First-principles data

TaTiRh4Al6 (I4/mmm)
functional: HSE06
volume per atom: 14.1 Å³ per atom

InZn2Sn (Fm-3m)
functional: LAK
volume per atom: 23.0 Å³ per atom

rock-salt ScAs (Fm-3m)
functional: r2SCAN
volume per atom: 20.6 Å³ per atom
measured: volume = 20.39 Å³/atom (diffraction)

TaMoCoPt (Pmmm)
functional: PBEsol
volume per atom: 14.3 Å³ per atom

NbMoSSe3 (P3m1)
functional: rev-vdW-DF2
volume per atom: 20.6 Å³ per atom

lithium zinc phosphate (I-4), -0.5% uniaxial strain along [100]
functional: MACE-MPA-0 (machine-learned potential)
volume per atom: 12.4 Å³ per atom
measured: unstrained LiZnPO4 (Cc): volume = 11.97 Å³/atom (diffraction)

NbMo (Amm2)
functional: HSE06
volume per atom: 16.4 Å³ per atom

FeBe3 (P4/mmm), -0.8% uniaxial strain along [110]
functional: HSE06
remark: not the ground state; doubtful: it relaxed to a cell whose proportions differ from the given one's by over 8%
volume per atom: 8.7 Å³ per atom